DFT results

α-MoB2 (space group P6/mmm, hexagonal)
functional: PBE
volume: 9 Å³/atom
measured: volume 8.36 Å³/atom (diffraction)

half-Heusler LiInGe (space group F-43m, cubic)
functional: PET-OMAD-S (machine-learned potential)
bulk modulus: 46 GPa